First-principles data

compound  space group  case  theory  remark  result  measured
Ta2Ni3  P4/nmm  Nb substituting for Ta (10-fold site), 1 in 16  r²SCAN  -  substitution energy E<sub>sub</sub> 0.27 eV  -
A15 GeNb<sub>3</sub>  -  gold dopant on a germanium site, 1/8 substitution  revTPSS  doubtful: it includes the strain energy of another functional's geometry  substitution energy E<sub>sub</sub> 1.06 eV  -
CuGaY<sub>2</sub> (110)  Fm-3m, No. 225  9.9 Å slab  r²SCAN  doubtful  average DOS within approximately ±0.2 eV of the Fermi level 0.673 states/eV per atom  -
Ge<sub>2</sub>Mn<sub>2</sub>Sr  I4/mmm, No. 139  aluminum dopant on a germanium site, 1/10 substitution  PBEsol  doubtful: it relaxed to a cell whose proportions differ from the given one's by over 8%  average DOS within approximately ±0.4 eV of the Fermi level 0.614 states/eV per atom; spin polarization ratio near the Fermi energy -33.20 %; total spin moment m<sub>s</sub> of the cell 21.3 μB; maximum local spin moment 2.283 μB  -
Hg<sub>5</sub>Se<sub>2</sub>Te<sub>5</sub>Zn<sub>2</sub>  Cm, No. 8  cadmium dopant on a mercury site (site 5 of 5), 1/15 substitution  MACE-MPA-0 (machine-learned potential)  -  substitution energy E<sub>sub</sub> -0.61 eV  -
NbS<sub>3</sub>Se<sub>3</sub>W<sub>2</sub>  P3m1, No. 156  -  r²SCAN+D3(BJ)  -  average DOS within approximately ±0.4 eV of the Fermi level 0.254 states/eV per atom  -
Au<sub>4</sub>PtY<sub>5</sub> (101)  P4/mmm, No. 123  10.4 Å slab  HSE06  -  theoretical bandgap 0.00 eV  -
GePtZr  Pnma, No. 62  -  PBEsol  -  volume 16.8 Å^3/atom  volume 16.91 Å³/atom (295 K, diffraction)